As measured, C24H20O4 (P21/c) at ambient pressure has a volume of 9.59 Å³/atom (270 K, diffraction).
Task: estimate the rVV10 result for monoclinic C24H20O4 [#14] (at 4 GPa).
Answer: cell volume per atom 8 Å^3/atom

Task: estimate the DFT-LDA result for orthorhombic ZrFeOs2B2 [#65] (parallel magnetic moments).
Answer: cell volume per atom 12 Å^3/atom

Experiment gives unstrained Ca2SnO4 (Pbam) a volume of 13.02 Å³/atom (diffraction).
Task: estimate the PBEsol+D3(BJ) result for orthorhombic Ca2SnO4 (dicalcium stannate) [#55] ((010) in-plane biaxial strain of +3%).
Answer: cell volume per atom 13 Å^3/atom

Task: estimate the GGA-PBEsol result for tetragonal SrCa4Ag5 [#123] ((001) in-plane biaxial strain of -0.5%).
Answer: cell volume per atom 25 Å^3/atom

Q: What does HSE12s give for rhombohedral SrAu3 [#166]?
A: The cell volume per atom is 25 Å^3/atom.

Q: What does PET-OMat-S (machine-learned potential) give for TaCo2Al5 [I4/mmm] (at 6 GPa)?
A: The cell volume per atom is 13 Å^3/atom.

Task: estimate the r²SCAN result for monoclinic La3Au2Pb4 [#12].
Answer: cell volume per atom 30 Å^3/atom

In experiments on unstrained CV2 (Pbcn), the volume is 10.99 Å³/atom (diffraction).
Q: What does DFT-LDA give for CV2 [P-3m1] (-2% biaxial strain in the (11-20) plane)?
A: The cell volume per atom is 10 Å^3/atom.

Q: What does MACE-MPA-0 (machine-learned potential) give for V7Cr [I4/mmm]?
A: The cell volume per atom is 13 Å^3/atom.

Task: estimate the SevenNet-0 (machine-learned potential) result for orthorhombic RuPdNi2B2 [#42] ((010) in-plane biaxial strain of -2.4%).
Answer: cell volume per atom 10 Å^3/atom

Q: What does r²SCAN+rVV10 give for monoclinic ScCrW4 [#8] (at 1.5 GPa)?
A: The cell volume per atom is 16 Å^3/atom.

Task: estimate the GGA-PBEsol result for Mg3Zn3Se5Te [P3m1].
Answer: cell volume per atom 25 Å^3/atom

In experiments on unstrained TlPbI3 (Cmcm), the volume is 40.81 Å³/atom (diffraction).
Task: estimate the r²SCAN result for orthorhombic TlPbI3 (thallium lead triiodide) [#63] ((001) in-plane biaxial strain of +1.2%).
Answer: cell volume per atom 43 Å^3/atom

Experiment gives C28H16S2 (P21/c) at ambient pressure a volume of 10.14 Å³/atom (113 K, diffraction).
Q: What does r²SCAN+D3(BJ) give for monoclinic C28H16S2 [#14] (at 6 GPa)?
A: The cell volume per atom is 8 Å^3/atom.

Q: What does rev-vdW-DF2 give for tetragonal GeSn2Zn3O6 [#99] (at 2 GPa)?
A: The cell volume per atom is 14 Å^3/atom.

Task: estimate the r²SCAN+rVV10 result for Sn4H8N2S2 [C2/c].
Answer: cell volume per atom 16 Å^3/atom

Q: What does PET-OMat-S (machine-learned potential) give for orthorhombic Cd2ZnSSe2 [#36]?
A: The cell volume per atom is 26 Å^3/atom.

Q: What does HSE give for CaPAsO6 [P312]?
A: The cell volume per atom is 11 Å^3/atom.

Q: What does r²SCAN+D3(BJ) give for CS2 [Cmce] (+3% biaxial strain in the (010) plane)?
A: The cell volume per atom is 27 Å^3/atom.

Task: estimate the r²SCAN result for tetragonal Ru3Co2 [#139] (ε_[001] = -2.4%, uniaxial) (remark: doubtful: it relaxed to a cell whose proportions differ from the given one's by over 8%).
Answer: cell volume per atom 13 Å^3/atom

Task: estimate the SevenNet-0+D3(BJ) (machine-learned potential) result for trigonal Cd3ZnS3Te [#156] (ε_[11-20] = -2%, uniaxial).
Answer: cell volume per atom 26 Å^3/atom

Q: What does PET-OMAD-S (machine-learned potential) give for hexagonal Mg3Zn4Si2 [#189]?
A: The cell volume per atom is 16 Å^3/atom.

Q: What does DFT-LDA give for trigonal ZrTiC2 [#164]?
A: The cell volume per atom is 11 Å^3/atom.

Task: estimate the GGA-PBEsol result for Hg8SeTe7 [Pmm2].
Answer: cell volume per atom 34 Å^3/atom

Task: estimate the r²SCAN result for tetragonal Co2Ag2Cu3 [#107].
Answer: cell volume per atom 13 Å^3/atom

Task: estimate the DFT-LDA result for tetragonal Re2IrNi3Ga2 [#115].
Answer: cell volume per atom 12 Å^3/atom

Q: What does GGA-PBEsol give for orthorhombic PdPtB [#43]?
A: The cell volume per atom is 13 Å^3/atom.

Task: estimate the SevenNet-0 (machine-learned potential) result for cubic InAlO3 [#221].
Answer: cell volume per atom 10 Å^3/atom

Task: estimate the CHGNet 0.3.0 (machine-learned potential) result for triclinic CuS2O7 [#2].
Answer: cell volume per atom 14 Å^3/atom

Task: estimate the PET-MAD-S 1.6 (machine-learned potential) result for Nb3MoC4 [R-3m].
Answer: cell volume per atom 11 Å^3/atom

Q: What does SevenNet-0 (machine-learned potential) give for orthorhombic CaCe3Se4 [#65]?
A: The cell volume per atom is 27 Å^3/atom.

Q: What does PET-OMat-S (machine-learned potential) give for RbTiBr3 [P63/mmc] (-1.6% biaxial strain in the (11-20) plane)?
A: The cell volume per atom is 31 Å^3/atom.